crystal & space group & theory & remark & volume [Å³/atom] & measured \\
\hline
Mo4Y2O15 & P2_1/c & RPBE & - & 17.9 & volume 15.79 Å³/atom (293 K, diffraction) \\
L21 SnTiRu2 & - & HSE06 & - & 15.1 & - \\
cubic Ag3PO4 & - & PBE+D3 & - & 13.7 & volume 13.68 Å³/atom (diffraction) \\
KSb & P2_1/c & PBE & - & 39.7 & volume 37.95 Å³/atom (diffraction) \\
1T-TiTe2 & P-3m1 & B3LYP & it relaxed far from the starting structure & 42.6 & volume 26.76 Å³/atom (diffraction) \\
FeCo2Si & Fm-3m & r2SCAN+D4 & - & 10.9 & - \\
monoclinic KClO3 & - & BLYP & - & 19.8 & volume 17.05 Å³/atom (diffraction) \\
rhombohedral B4C & - & r2SCAN-L & - & 7.4 & - \\
Cs2MgSn3Se8 & P212121 & rVV10 & - & 33.8 & volume 33.29 Å³/atom (293 K, diffraction) \\
CoSb3 & Im-3 & PBE & - & 23.7 & volume 23.69 Å³/atom (diffraction) \\
hcp Sc & - & optB88-vdW & - & 23.9 & volume 24.97 Å³/atom (diffraction) \\
Gd5Si3 & P6_3/mcm & PBEsol & - & 24.5 & volume 25.19 Å³/atom (diffraction) \\
half-Heusler NiMnSb & - & PBE & - & 17.2 & volume 17.23 Å³/atom (diffraction) \\
CdO & Fm-3m & PBEsol & - & 12.9 & volume 12.95 Å³/atom (diffraction) \\
CrOCl & Pmmn & MS2 & - & 16.9 & - \\
CdI2-type VCl2 & - & r2SCANh & - & 22.7 & - \\